{"compound": "Tl2VCl5Br", "space_group": "I4mm", "method": "HSE", "magnetic moment [μ_B/atom]": 0.11}
{"compound": "Sr4Ca2SnGeS8", "space_group": "C2/m", "method": "r²SCAN", "remark": "doubtful", "me* [m_0]": 0.45}
{"compound": "SrPtH4", "space_group": "Immm, orthorhombic", "method": "DFT-LDA", "me* [m_0]": 0.25}
{"compound": "Nb5WV4", "space_group": "P4/mmm, tetragonal", "method": "r²SCAN", "average volume per atom [Å³ per atom]": 16.0}
{"compound": "rock-salt AmP", "method": "MS-B86bl", "computed electronic band gap [eV]": 0.00}
{"compound": "MnAs2O6", "space_group": "P-31m, trigonal", "system": "uud state", "method": "PBE0", "maximum local spin moment [μB]": 4.620, "energy difference ΔE with respect to the FM-initialised solution [meV per Mn atom]": -4.517}
{"compound": "Fe4CoPd2Ni", "space_group": "P4/mmm, tetragonal", "method": "EAM (force field)", "remark": "without LO-TO splitting", "maximum zone-center phonon frequency (no LO-TO splitting) [cm⁻¹]": 257}
{"compound": "Ba6NiCu", "space_group": "P-31c, trigonal", "method": "PET-OMat-S (machine-learned potential)", "remark": "without LO-TO splitting", "maximum zone-center phonon frequency (no LO-TO splitting) [cm⁻¹]": 108}
{"compound": "LiMgBN2", "space_group": "I-4m2, tetragonal", "method": "AM05+U", "average volume per atom [Å³ per atom]": 12.7}
{"compound": "TeAsBr", "space_group": "P3m1", "system": "on the lattice of TeAsI", "method": "PBEsol+D3(BJ)", "me* [m_0]": 0.21}
{"compound": "La2OsRu2Ni", "space_group": "C2/m, monoclinic", "method": "GGA-PBEsol", "ΔEf [eV/atom]": -0.18}
{"compound": "Ag2CuIn", "space_group": "P3m1", "system": "at 16 GPa", "method": "GGA-PBEsol", "average volume per atom [Å³ per atom]": 15.0}
{"compound": "Na2BaSrB2O6", "space_group": "Cm", "method": "PET-OMAD-S (machine-learned potential)", "average volume per atom [Å³ per atom]": 12.8}
{"compound": "NaNbS2", "space_group": "P-6m2, hexagonal", "method": "r2SCAN+D3(BJ)", "me* [m_0]": 0.56}
{"compound": "Ti4MnAu3", "space_group": "P4/mmm, tetragonal", "method": "WC", "N(E) within ~0.2 eV of EF [states/eV per atom]": 0.813, "spin polarization near the Fermi level [%]": 7.82, "maximum local spin moment [μB]": 0.796}
{"compound": "Sr4GeSeBr2", "space_group": "P2/m, monoclinic", "method": "PET-OMAD-S (machine-learned potential)", "ΔEf [eV/atom]": -1.56}
{"compound": "WAl5", "space_group": "R32", "system": "-2% biaxial strain in the (10-10) plane", "method": "PET-OMAD-S (machine-learned potential)", "strain-induced change in total energy [meV/atom]": 11.51, "mean biaxial stress (tension positive) [GPa]": -6.033}
{"compound": "wolframite NiWO4", "system": "biaxially strained by -2% in the (010) plane", "method": "GGA-PBEsol", "maximum local spin moment [μB]": 1.496, "median photon energy of the optical transitions [eV]": 3.670, "strain-induced change in total energy [meV/atom]": 8.097, "mean biaxial stress (tension positive) [GPa]": -6.031, "lab value": "NiWO4 (P2/c): ordered moment = 2.25 μB (for Ni, by neutron diffraction, on a single crystal)"}
{"compound": "Pd8Zn2Bi", "space_group": "C2/m, monoclinic", "method": "r²SCAN", "N(E) within ~0.4 eV of EF [states/eV per atom]": 0.453}
{"compound": "PdAu2InBi", "space_group": "P3m1", "method": "HSE", "ΔEf [eV/atom]": -0.07}
{"compound": "LiIn2S3I", "space_group": "Cm", "method": "MGGAC", "computed smallest direct gap [eV]": 2.396}
{"compound": "FePd4Ni4", "space_group": "C2/m, monoclinic", "system": "biaxially strained by +1% in the (100) plane", "method": "SevenNet-l3i5 (machine-learned potential)", "strain-induced change in total energy [meV/atom]": 2.465, "mean biaxial stress (tension positive) [GPa]": 3.022}
{"compound": "C6H8N10O10", "space_group": "P-1, triclinic", "system": "biaxially strained by -1.6% in the (010) plane", "method": "HSE06+D3", "average volume per atom [Å³ per atom]": 9.9, "lab value": "unstrained C6H8N10O10 (P-1): volume = 10.11 Å³/atom (173 K, diffraction)"}
{"compound": "ZrPt5Ag2", "space_group": "I4/mmm, tetragonal", "method": "GGA-PBEsol", "remark": "without LO-TO splitting", "maximum zone-center phonon frequency (no LO-TO splitting) [cm⁻¹]": 204}